Calculated properties

We ran SCAN on K2NiF4-type VSr2O4 and found that its magnetic moment is 0.14 μB/atom. We ran AM05 on a sheet of VSe2 (remark: doubtful) and found that its magnetic moment is 0.14 μB/atom. We ran LAK on TiNb2HfO8 [Cmm2, No. 35] and found that its magnetic moment is 0.17 μB/atom. We ran rev-vdW-DF2 on NiCoN2Cl2 [Amm2] (remark: not the ground state) and found that its magnetic moment is 0.10 μB/atom. We ran PBEsol on TiCrCN [Cm, No. 8] (+1.5% (001) biaxial strain) and found that its magnetic moment is 0.00 μB/atom. We ran AM05+U on manganese monoselenide (MnSe) [R-3m, No. 166] and found that its magnetic moment is 0.00 μB/atom. When Nb5CrRu10C4 [P4/m] is calculated with PBE, the magnetic moment is 0.14 μB/atom. When TiTl3F6 [Fm-3m, No. 225] is calculated with PBE, the magnetic moment is 0.08 μB/atom. When cubic Sr2NiWO6 [Fm-3m] (at 2 GPa) is calculated with PBE, the magnetic moment is 0.20 μB/atom. When Fe3OsB4 [Pm, No. 6] is calculated with PBE, the magnetic moment is 0.55 μB/atom. We ran PBE on Co2SSe [P4mm, No. 99] (remark: doubtful) and found that its magnetic moment is 0.02 μB/atom. We ran PBEsol on Ni3Pt2Fe5 [P2/m, No. 10] (at a pressure of 8 GPa) and found that its magnetic moment is 1.56 μB/atom. When cobalt(I) fluoride (CoF) [Fm-3m, No. 225] (at a pressure of 10 GPa) is calculated with LDA, the magnetic moment is 1.08 μB/atom. We ran rVV10 on MnCl2 [C2/m] (-3.6% biaxial strain in the (001) plane) and found that its magnetic moment is 0.00 μB/atom. We ran PBE on TiV2NbO8 [Pm] (+1% biaxial strain in the (010) plane) and found that its magnetic moment is 0.25 μB/atom. We ran PBE+D2 on Co7Mn [Cmm2, No. 35] and found that its magnetic moment is 1.75 μB/atom. When an isolated sheet of CrCoS2Br2 is calculated with revPBE, the magnetic moment is 0.50 μB/atom. Experimentally, FeF2 (amorphous) has a saturation moment per atom of 1.3 μB (film, approximate; saturated at high field, below 21 K, magnetization). We ran PBE+D2 on rutile iron difluoride (+2% (001) biaxial strain) and found that its magnetic moment is 0.00 μB/atom. We ran WC on MoWCr2N4 [Pmm2, No. 25] and found that its magnetic moment is 0.19 μB/atom. When Cr4AlAuS8 [F-43m, No. 216] (FM ordering) is calculated with HSE06, the magnetic moment is 0.86 μB/atom. When Ni (Fm-3m) is measured, the saturation moment per atom is 0.606 μB (fcc, 0 K). When nickel (Ni) is calculated with PBE, the magnetic moment is 0.63 μB/atom. Measurements on Fe0.2Co0.8 (alloy) find a saturation moment per atom of 1.95 μB. When Co4Fe [I4/mmm, No. 139] is calculated with PBE, the magnetic moment is 1.80 μB/atom. We ran r2SCAN on Al2Co2Fe2O9 [Pbam, No. 55] and found that its magnetic moment is 0.00 μB/atom. When Ir3Fe [Pm-3m, No. 221] is calculated with revPBE (remark: not the ground state), the magnetic moment is 0.82 μB/atom. When OsReV2O8 [P2_1/m, No. 11] is calculated with r2SCAN, the magnetic moment is 0.25 μB/atom. We ran PBEsol on stannite-type CoCu2SiS4 (+1.6% (001) biaxial strain) and found that its magnetic moment is 0.00 μB/atom. When Sn2Fe3Mn3N2 [P-4m2, No. 115] (ε_biax = +1.6% in the (100) plane, all other strains zero) is calculated with PBE, the magnetic moment is 1.19 μB/atom. We ran LDA on an isolated sheet of V2Hf2S3Se5 (lattice fixed to that of Hf2Sn2S3Se5) and found that its magnetic moment is 0.17 μB/atom. We ran RPBE on LiCrO2 [C2/m] and found that its magnetic moment is 0.00 μB/atom. When NaMn2SnF9 [C2/c] is calculated with r2SCAN, the magnetic moment is 0.62 μB/atom. In the lab, unstrained FePt (P4/mmm) shows a net moment of 1.7 μB/atom. When L10-ordered iron platinum (-0.5% (001) biaxial strain) is calculated with PW91, the magnetic moment is 1.56 μB/atom. When Co2Ge [Pnma] (-2% biaxial strain in the (010) plane) is calculated with vdW-DF2, the magnetic moment is 0.34 μB/atom.